vdW-DF-cx gives Cu1 La2 Pd1(010) [Amm2] (3.9 Å film) a WF of 1.66 eV.

PBEsol gives a neutral vacant Al site (Va_Al) (next to 8 Al and 6 Cr) in Al4 Cr3 [I4/mmm] (35-atom cell, Cr-rich) a formation energy E_f of 2.23 eV.

LDA gives the (001) surface of Ti2MoGe6 [C222] (6.7 Å film) a WF of 4.16 eV.

r2SCAN gives Co1 Ga1 Zr2 [P2₁/m] an a of 5.499 angstrom, a cell parameter along the b axis of 3.835 angstrom, a cell parameter along the c axis of 7.260 angstrom, a density of 7.202 g/cm3, a mean nearest-neighbour distance of 2.582 angstrom and a conventional unit-cell parameter β of 110.5 °.

HSE06 gives Al4 Co2 Ni1 [R3m] an electronic DOS in a window of about ±0.2 eV centered on the Fermi energy of 0.270 states/eV per atom, a spin polarisation in the vicinity of the Fermi level of -7.94 % and a largest single-site spin moment (m_max) of 1.714 μ_B.

In experiments on GaTe0.5Se0.5 (alloy, monoclinic, C2/m), the band gap is 1.8 eV (nanostructure, photoluminescence). HSE12 predicts that a nanosheet of ordered GaTe₀.₅Se₀.₅ [C2/m] (1 layer) has a computed smallest direct gap of 2.662 eV.

HSE06 gives Cu1 Ni1(001) [I4₁/amd] (15.7 Å film) a net magnetization of 0.42 μB per atom.

HSE06 gives the (110) surface of TiWB2 [Amm2] (5.5 Å film) a WF of 4.50 eV.

optB88-vdW gives a Ni-for-Cu substitution (Ni_Cu) in Cu1 Ga2 La1 Zn1 [I-4m2] (1 in 5) (remark: doubtful: it includes the strain energy of another functional's geometry) a substitution energy E_sub of -0.12 eV.

r2SCAN gives Se substituting for O (site 1 of 3) in ZnSiO3 [Ibam] (1 in 24) a computed largest gap near E_F of 3.636 eV and a computed E_LUMO − E_HOMO of 3.636 eV.

PBEsol predicts that a neutral Se vacancy (next to 2 Al and 1 Ga) in a sheet of GaAlSe3 (60-atom cell) (remark: doubtful) has a conduction band minimum below the vacuum level of 4.21 eV.

PBEsol gives triclinic RhBi₂(010) (12.8 Å film) an electronic DOS in a window of about ±0.2 eV centered on the Fermi energy of 0.509 states/eV per atom.